Simulation summary

Crystal; Space group; Functional; Result; experiment
Co2NiPd; P4/nmm; r²SCAN; "ρλ along the worst axis 14.7 ×10⁻¹⁶ Ω m²; spin polarization of the current 55 %"; -
SrGeSeO6; P-31c; r²SCAN; "electric field gradient V_zz at Sr -7.99 ×10²¹ V/m²; asymmetry parameter η of the Sr EFG tensor 0.00; magnitude of e²qQ/h at the Sr site 58.9 MHz; highest-frequency Sr NQR line 9.82 MHz; electric field gradient V_zz at Ge 1.78 ×10²¹ V/m²; asymmetry parameter η of the Ge EFG tensor 0.00"; -
MnAuSb; F-43m; r²SCAN; "ω_p 0.96 eV; Fermi velocity v_F (rms) 3.58 ×10⁵ m/s; ρλ 201 ×10⁻¹⁶ Ω m²"; -
Sr2TaMoO6; P21/c; r2SCAN+U; "average atomic basin volume of strontium from Bader analysis 16.0 Å^3; average atomic basin volume of tantalum from Bader analysis 8.8 Å^3; average atomic basin volume of molybdenum from Bader analysis 11.9 Å^3; average atomic basin volume of oxygen from Bader analysis 13.1 Å^3"; -
NbTlF6; Fm-3m; r²SCAN; "elastic constant C11 35.6 GPa; elastic constant C12 4.6 GPa; elastic constant C44 0.6 GPa"; -
MgPd2; I4/mmm; r²SCAN; Pd 4d contribution to N(E_F) in states per eV per Pd atom 0.22; -
Au6Rb4S5; P-62c; r2SCAN+rVV10; formation energy -0.7 eV atom⁻¹; -
In8AgMg2; P4/mmm; r²SCAN; "average atomic basin volume of magnesium from Bader analysis 8.6 Å^3; average atomic basin volume of silver from Bader analysis 22.3 Å^3; average atomic basin volume of indium from Bader analysis 28.6 Å^3"; -
Ga3Sr8N8; C2/m; r²SCAN; "Ga–N nearest-neighbor distance 1.80 Å; Sr–N nearest-neighbor distance 2.54 Å"; -
Sc5HfGa6; Immm; r²SCAN; "real permittivity ε′ at 633 nm -2.5; ε_2 at 633 nm 26"; -
Bi2MnGeS6; R3; r²SCAN; VB1–VB2 splitting in the spin channel of the VBM 0.09 eV; -
Ba4Te3Se; Cmmm; r2SCAN+rVV10; bulk modulus 34 GPa; -
SmKSeS; R3m; r2SCAN+rVV10; "effective mass of holes in the a–b plane 0.59 m_0; hole effective mass along the c axis 3.3 m_0"; -
Sn2PdRhSr; P4/nmm; r²SCAN; "average atomic basin volume of strontium from Bader analysis 19.2 Å^3; average atomic basin volume of rhodium from Bader analysis 22.6 Å^3; average atomic basin volume of palladium from Bader analysis 24.8 Å^3; average atomic basin volume of tin from Bader analysis 23.3 Å^3"; -
ScNd2Si2; P4/mbm; r²SCAN; "position of the reflectivity dip 580 nm; R_min at the reflectivity dip 45 %"; -
AgTl2F7; Cmmm; r2SCAN shifted to the HSE06 gap; "lowest photon energy with direct absorption coefficient α_dir ≥ 1 μm⁻¹ 3.88 eV; computed onset–gap separation (E_onset − E_gap) 1.03 eV; lowest photon energy with direct absorption coefficient α_dir ≥ 10 μm⁻¹ 5.10 eV; absorption coefficient at 589 nm from direct transitions 0.00 per μm; ideal solar conversion efficiency of a 0.5 micron thick PV cell without phonon-assisted absorption 1.2 %"; -
SnGeSi2; I-42d; HSE; "computed minimum direct band gap 1.20 eV; bandgap calculated with spin–orbit coupling (SOC) 0.97 eV; computed smallest same-k valence-to-conduction gap with SOC 1.12 eV"; -
Ca5Si7; P-62m; r²SCAN; ρλ along the worst axis 138 ×10⁻¹⁶ Ω m²; -
Pd2TiMgSb2; I-42d; r²SCAN; formation energy -0.7 eV atom⁻¹; -
Y2CO; C2/c; r²SCAN; "electron occupation of the 4d subshell per yttrium atom 1.7; DOS-weighted average of E − E_F over occupied Y 4d states -2.71 eV; electron occupation of the 2p subshell per carbon atom 3.4; DOS-weighted average of E − E_F over occupied C 2p states -1.20 eV; electron occupation of the 2p subshell per oxygen atom 4.9; DOS-weighted average of E − E_F over occupied O 2p states -4.60 eV"; -
RuSrO3; C2/m; r²SCAN; bulk modulus 132 GPa; RuSrO3 (orthorhombic perovskite, Pnma): bulk modulus 192 GPa (powder, 300 K, high-pressure XRD equation of state)
NbTa2Te6; C2/m; r2SCAN+rVV10; bulk modulus 40 GPa; -
CeLi2SbS4; Imma; r²SCAN; site-projected magnetic moment of Ce 0.99 Bohr magnetons; -
ScY2SbO7; Imma; r²SCAN; "energy above the hull (EAH) 0.0 meV/atom; cohesive energy 6.38 eV atom⁻¹; ρ 5.47 g/cm^3; formation enthalpy with spin-orbit coupling -3.220 eV atom⁻¹"; -
YTeO4F; C2/m; r2SCAN shifted to the HSE06 gap; "lowest photon energy with direct absorption coefficient α_dir ≥ 1 μm⁻¹ 4.85 eV; computed onset–gap separation (E_onset − E_gap) 0.02 eV; lowest photon energy with direct absorption coefficient α_dir ≥ 10 μm⁻¹ 5.29 eV; absorption coefficient at 589 nm from direct transitions 0.00 per μm; ideal solar conversion efficiency of a 0.5 micron thick PV cell without phonon-assisted absorption 0.0 %"; -
Ca2Ni2P; C2/c; r²SCAN; "Ni–P nearest-neighbor distance 2.28 Å; Ca–Ni nearest-neighbor distance 2.85 Å"; -
LaTl2RbCl6; R3; r2SCAN+rVV10; "computed minimum direct band gap 4.54 eV; bandgap calculated with spin–orbit coupling (SOC) 4.24 eV"; -
Ga3CuY3Si2; P-62m; r²SCAN; "Cu–Ga nearest-neighbor distance 2.65 Å; Ga–Si nearest-neighbor distance 2.69 Å; Y–Cu nearest-neighbor distance 2.79 Å"; -
Au2Nb3; I4/mmm; r²SCAN; "electron occupation of the 4d subshell per niobium atom 4.3; DOS-weighted average of E − E_F over occupied Nb 4d states -1.99 eV; electron occupation of the 5d subshell per gold atom 9.6; DOS-weighted average of E − E_F over occupied Au 5d states -5.14 eV"; -
ScNi2In2; P-3m1; r²SCAN; "L* value 74; colour parameter a* 5; CIELAB yellow-blue coordinate b* -1; CIELAB chroma C* 5"; -
CoTl3Na3O8; R-3m; r2SCAN + SOC; "Co orbital moment for magnetization along the c axis 0.014 Bohr magnetons; m_orb(Co) for M ∥ a 0.048 Bohr magnetons"; -
W2Tl3Cl9; P63/mmc; r2SCAN+U+rVV10; volume 26 Å^3/atom; -